DFT results

| compound | symmetry | system | theory | remark | result | expt. |
|---|---|---|---|---|---|---|
| Sb2Te3 | R-3m | +1% biaxial strain in the (0001) plane | r2SCAN+D3(BJ) | - | energy relative to the unstrained cell 1.476 meV/atom; mean in-plane stress, positive in tension 0.732 GPa | - |
| Al2PSb | R3m | -1.5% biaxial strain in the (10-10) plane, other dimensions held | DFT-PBEsol | without LO-TO splitting | highest zone-center phonon frequency 431 cm-1 | - |
| CaF2-type cobalt disilicide | - | - | GFN1-xTB (tight binding) | - | volume 13.7 Å³/atom | volume = 12.87 Å³/atom (diffraction) |
| ordered In0.5Al0.5As0.75P0.25 | Pm, monoclinic | - | PET-MAD-S 1.6 (machine-learned potential) | - | formation energy -0.50 eV/atom | - |
| pyrochlore In2Mn2O7 | - | - | PBE+U | - | lattice constant a 9.877 Å | a = 9.711 Å (cubic pyrochlore, 300 K, powder XRD) |
| LaHfNO2 | Pmma | at 9 GPa | DFT-r2SCAN | - | theoretical band gap 1.71 eV | LaHfNO2 (Pnma) at ambient pressure: band gap = 3.35 eV |
| CsCuCoF5 | C2/c | - | PBE+U | - | net magnetic moment 0.00 μB/atom | - |
| ZrCl4 (zirconium chloride) | P2/c, monoclinic | +1.5% shear, axes [010] and [001] | PBE+D3(BJ) | - | theoretical smallest direct gap 3.606 eV | - |
| Zn3S2Se | P3m1, trigonal | (0001)-plane biaxial strain: +3% | DFT-PBEsol | - | mean electron effective mass 0.13 m_e | - |
| ordered Zn1.5Cd0.5SnO4 | Pm, monoclinic | -1.2% [001] uniaxial strain | PET-OMAD-S+D3(BJ) (machine-learned potential) | - | volume 11.7 Å³/atom | - |
| Ag9InSbBi | P3m1 | - | PET-OMAD-S (machine-learned potential) | - | volume 18.7 Å³/atom | - |
| Hg2InVAs4 | I-4, tetragonal | - | DFT-PBEsol | - | density of states within about 0.2 eV of the Fermi level 0.285 states/eV per atom | - |
| Sc2HfO5 | Cmc21 | -3.6% uniaxial strain along [100] | DFT-r2SCAN | doubtful | hole mass (harmonic mean over directions) 1.242 m_e | - |
| Ca2ScTaO6 | P4/mmm, tetragonal | - | SCAN | - | theoretical band gap 2.43 eV | - |
| ordered Al0.5In0.5GaS3 | R3, rhombohedral | +1.8% shear, axes [0001] and [1-100] | PBE+D3(BJ) | - | theoretical band gap 0.95 eV | - |
| B2 MnNi | Pm-3m, cubic | - | DFT-PBE | not the ground state | volume 12.1 Å³/atom | volume = 13.23 Å³/atom (diffraction) |